Within PBEsol, Ta3As (P1) is found to have a DOS near E_F (about ±0.4 eV) of 0.604 states/eV per atom.

Within r²SCAN, FeCuO3 (R-3) (remark: not the ground state) is found to have an E_form of -1.10 eV atom⁻¹.

Within r²SCAN, a neutral vacancy on the Ti sublattice (site 1 of 3) in Ti2S3 (P-31c) (40-atom cell, Ti-rich) is found to have an energy of formation of 3.54 eV.

Substitutional Al on the Si site (9-fold site) in Y3Pt2Si3 (Cmcm) (1 in 18) was studied in r²SCAN, where its DOS near E_F (about ±0.4 eV) equals 0.350 states/eV per atom.

Within r²SCAN, CaPdAg (Imma) is found to have a Θ_D (elastic) of 266.7 K.

Within r²SCAN, MnNi3Ga (C2/c) (remark: doubtful; without LO-TO splitting) is found to have a top zone-centre optical mode of 297 cm^-1.

Within N12, neutral Si on the Ge site (next to 1 Ge, 2 Si and 1 Sn) in ordered Sn0.0625Ge0.125Si0.8125 (Cm) (32-atom cell, from the pure elements) (remark: doubtful: it includes the strain energy of another functional's geometry) is found to have an energy of formation of 0.02 eV.

CsAlTe2 (100) (I4/mcm) (13.4 Å film) was studied in LAK, where its calculated band-gap energy equals 2.65 eV.

The (10-10) surface of BaPdO3 (P63mc) (14.7 Å film) was studied in LDA, where its VBM depth below vacuum equals 3.66 eV.

Within r2SCAN+rVV10, substitutional Si on the Ga site (site 2 of 2) in InGa4Te7 (Pmn21) (1 in 8) is found to have a substitution energy of 0.58 eV.

Within r²SCAN, a (100) film of ScPd7Ge2 (about 8 Å thick (on the ordered crystal's own axes), with Pt for the outermost Pd) is found to have a DOS near E_F (about ±0.2 eV) of 0.352 states/eV per atom.

Within r²SCAN, Ag3SnSe4 (I-42m) is found to have an a-axis length of 5.994 Å and a lattice parameter c of 12.11 Å.

PtNiCu6 (010) (C2/m) (3.6 Å film) was studied in r²SCAN, where its WF equals 4.86 eV.

Within PBEsol, La5AgIn4 (P4/mmm) is found to have a DOS near E_F (about ±0.2 eV) of 0.903 states/eV per atom, an arithmetic mean of the Voigt and Reuss shear moduli of 18.15 GPa, an E_Hill of 48.56 GPa, an elastic stiffness c11 of 59.60 GPa, an elastic stiffness c12 of 37.58 GPa and an elastic stiffness c13 of 54.27 GPa.

Sc substituting for Ag in AgInTe2 (I-42d) (1 in 8) was studied in PBEsol, where its calculated gap between the highest occupied and lowest unoccupied levels equals 0.000 eV and its calculated largest spacing between adjacent energy levels near the Fermi level equals 0.252 eV. Measurements on undoped AgInTe2 (I-42d) find a band gap of 0.96 eV.

Within PBEsol+SOC, substitutional Si on the O site in alpha-Li2O (1 in 16) is found to have a net spin magnetization integrated over the cell of 1.997 μB, a largest atomic spin magnetic moment of 0.483 μB and a maximum on-site orbital magnetic moment (absolute value) of 0.049 μB.